DFT results

PBE predicts that HoAu₂ [I4/mmm] has a bulk elastic modulus of 102 GPa. r2SCAN+U+rVV10 gives FeO [Immm] a crystal density of 5.90 g cm⁻³ and a decomposition energy (negative if stable) of 22 meV atom⁻¹. When FeO (cubic, Fm-3m) is measured, the density is 5700 kg/m³, or 5.7 g/cm³ (298 K). r2SCAN+U predicts that CoMn₂F₆ [C2/c] has a crystal density of 4.40 g cm⁻³. r2SCAN+rVV10 gives Na4TlBr5 [I4/m] an E_form of -1.60 eV per atom. HSE06 gives Ag₂Se [R3̄] a computed bandgap energy of 1.04 eV. Experiment gives Ag2Se (P212121) a band gap of 0.2 eV (polycrystal). r2SCAN predicts that CdFeF₅ [C2/c] has a magnetic moment per atom of 0.00 μB/atom. HSE06+D3 gives Tl7O2F3 [R3m] a magnetic moment per atom of 0.00 μB/atom. r2SCAN gives TlScS2 [P-3m1] an E_form of -1.56 eV per atom.